{"compound": "spinel In₂CdO₄", "space_group": "Fd3̄m, no. 227", "system": "under uniaxial strain of -1% in the [001] direction", "experiment": "unstrained In2CdO4 (Fd-3m): volume = 13.75 Å³/atom (diffraction)", "method": "HSE06 hybrid DFT", "cell volume per atom [A^3/atom]": 14}
{"compound": "rutile SnO2", "space_group": "P42/mnm", "experiment": "thermal conductivity = 0.295 W/(cm K) (ceramic, 314.6 K, 98 wt% SnO2, bulk density 6.62 g/cm3), thermal conductivity = 55 W/(m K) (rutile, in the basal plane), thermal conductivity = 51.4 W/(m K) (tetragonal, single crystal, along c, 298 K, laser flash)", "method": "PET-OMat-S+D3(BJ) (machine-learned potential)", "κ_l,avg (300 K) [W/m-K]": 38.01, "phonon thermal conductivity perpendicular to the c-axis at 300 K [W/m-K]": 31.30, "c-axis κ_lat at 300 K [W/m-K]": 51.42, "mean κ_lat of the monoisotopic crystal at T = 300 K [W/m-K]": 40.10}
{"compound": "Rh₅Ti", "space_group": "Cmmm, no. 65", "system": "under an applied pressure of 5 GPa", "method": "DFT-LDA", "mean density of states in a window of roughly ±0.2 eV centred on E_F [states/eV per atom]": 1.016}
{"compound": "Al₂MgCa₂Se₆", "space_group": "P1, no. 1", "method": "optPBE-vdW", "electron effective mass m* [m0]": 0.32}
{"compound": "PtHf₂S₆", "space_group": "P3̄m1, no. 164", "system": "+2% axial strain along [112̄0] at fixed cross-section", "method": "HSE06+D3", "computed min. direct gap [eV]": 2.193, "E(ε) − E(0) [meV atom⁻¹]": 4.152, "axial stress under uniaxial loading (tensile positive) [GPa]": 3.186}
{"compound": "BiPt₄Mn₄Sb₃", "space_group": "P4̄3m, no. 215", "method": "HSE06 hybrid DFT", "total magnetic moment per atom [Bohr magnetons per atom]": 1.4}
{"compound": "NaMgP", "space_group": "P4/nmm", "method": "HSE06 hybrid DFT", "computed E_gap [eV]": 2.5}
{"compound": "Bi₂Si₂O₇", "space_group": "C2/m, no. 12", "method": "SevenNet-l3i5 (machine-learned potential)", "lowest ω_opt(Γ) (< 0 if imaginary) [1/cm]": 58.46}
{"compound": "AlYO₂S", "space_group": "P4mm, no. 99", "method": "BLYP", "VRH shear modulus G [GPa]": 65.02, "polycrystalline Young's modulus (Hill) [GPa]": 162.9, "second-order elastic constant C11 [GPa]": 215.8, "second-order elastic constant C12 [GPa]": 97.64, "second-order elastic constant C13 [GPa]": 50.80}
{"compound": "CaB₂GeO₆", "space_group": "R3̄, no. 148", "method": "DFT (PBEsol)", "second-order elastic constant C33 [GPa]": 157.2, "second-order elastic constant C44 [GPa]": 52.23, "ν_VRH": 0.279, "longitudinal sound velocity v_l (polycrystalline) [km s⁻¹]": 7.797, "speed of sound (shear waves, polycrystal) [km s⁻¹]": 4.314, "elastic Debye temperature θ_D [K]": 663.8}
{"compound": "Zr2N", "space_group": "P42/mnm", "system": "on the lattice of Ti2N", "method": "r2SCAN meta-GGA", "computed E_gap [eV]": 0.0}
{"compound": "BC8 Si", "experiment": "volume = 18.26 Å³/atom (diffraction)", "method": "r2SCAN meta-GGA", "cell volume per atom [A^3/atom]": 18}
{"compound": "PbIrNb", "space_group": "F4̄3m, no. 216", "method": "HSE06 hybrid DFT", "computed E_gap [eV]": 1.4}
{"compound": "Sr4PBiO", "space_group": "I4mm", "method": "DFT (PBEsol)", "electron effective mass m* [m0]": 0.23}
{"compound": "TiWS₃Te", "space_group": "P3m1, no. 156", "method": "r2SCAN+D3(BJ)", "remark": "without LO-TO splitting", "highest-frequency Γ mode without LO–TO splitting [1/cm]": 400}
{"compound": "SnZrO₄", "space_group": "P2₁2₁2₁, no. 19", "method": "DFT (PBEsol)", "static dielectric constant ε_0": 20}
{"compound": "InSbS4", "space_group": "P2/m", "method": "HSE06+D3", "cell volume per atom [A^3/atom]": 23}
{"compound": "MgAgGaTe3", "space_group": "Cm", "method": "r2SCAN meta-GGA", "cell volume per atom [A^3/atom]": 32}
{"compound": "InSiTe₃", "space_group": "R3̄, no. 148", "method": "vdW-DF3-opt1", "cell volume per atom [A^3/atom]": 31}
{"compound": "antiperovskite InTi₃N", "system": "(001) in-plane biaxial strain of -2%", "method": "rVV10", "remark": "doubtful", "E(ε) − E(0) [meV atom⁻¹]": 0.508}
{"compound": "AlIn₃As₃Sb", "space_group": "Pmm2, no. 25", "system": "under an applied pressure of 1 GPa", "method": "CHGNet 0.3.0 (machine-learned potential)", "remark": "doubtful: it relaxed to a cell whose proportions differ from the given one's by over 8%", "cell volume per atom [A^3/atom]": 28}
{"compound": "ordered Mg₀.₅Cd₀.₅Se", "space_group": "P4̄m2, no. 115", "system": "(100) in-plane biaxial strain of -0.75%", "method": "DFT (PBEsol)", "E(ε) − E(0) [meV atom⁻¹]": 0.695, "average in-plane stress (tensile positive) [GPa]": -0.546}
{"compound": "CsRbLi2Zn2S4", "space_group": "C2", "method": "DD-PBE0", "computed E_gap [eV]": 4.5}
{"compound": "SrHOBr", "space_group": "P6₃mc, no. 186", "method": "HSE06 hybrid DFT", "lattice constant a [Å]": 4.199, "unit-cell parameter c [Å]": 10.67, "density [g/cm^3]": 3.762, "mean nearest-neighbour (NN) spacing [Å]": 1.846}
{"compound": "Al₂InNAs₂", "space_group": "Immm, no. 71", "method": "PET-OMAD-S (machine-learned potential)", "lowest ω_opt(Γ) (< 0 if imaginary) [1/cm]": 22.25}
{"compound": "FeLaRa₂O₆", "space_group": "Fm3̄m, no. 225", "method": "r2SCAN meta-GGA", "remark": "not the ground state", "total magnetic moment per atom [Bohr magnetons per atom]": 0.3}
{"compound": "Y5In", "space_group": "P4/mmm", "method": "DFT (PBEsol)", "second-order elastic constant C33 [GPa]": 64.11, "second-order elastic constant C44 [GPa]": 42.18, "ν_VRH": 0.262, "longitudinal sound velocity v_l (polycrystalline) [km s⁻¹]": 3.946, "speed of sound (shear waves, polycrystal) [km s⁻¹]": 2.241, "elastic Debye temperature θ_D [K]": 240.6}
{"compound": "AlZnMgCuTe₄", "space_group": "I4̄, no. 82", "method": "EV93", "mean electronic dielectric constant ε_∞": 7.473, "directionally averaged long-wavelength refractive index": 2.734}
{"compound": "CdI2-type HfSe₂", "system": "under uniaxial strain of -0.8% in the [11̄00] direction", "experiment": "unstrained HfSe2 (P-3m1): a = 3.75, c = 6.16 Å (X-ray diffraction), density = 7.46 g/cm³", "method": "HSE06+D3", "lattice constant a [Å]": 3.716, "unit-cell parameter c [Å]": 6.341, "density [g/cm^3]": 7.332, "mean nearest-neighbour (NN) spacing [Å]": 2.653, "d_min(Se–first shell) [Å]": 2.653, "maximum first-shell bond length around selenium [Å]": 2.660}
{"compound": "CdZnCa₂Ba₂S₆", "space_group": "Amm2, no. 38", "method": "DFT (PBEsol)", "mean electronic dielectric constant ε_∞": 5.543, "directionally averaged long-wavelength refractive index": 2.354}
{"compound": "Ag₂PdNiO₄", "space_group": "P2/m, no. 10", "system": "(001) in-plane biaxial strain of -1%", "method": "DFT (PBEsol)", "cell volume per atom [A^3/atom]": 12}
{"compound": "Al₆CuRu", "space_group": "Fm3̄m, no. 225", "method": "DFT (PBEsol)", "computed E_gap [eV]": 0.0}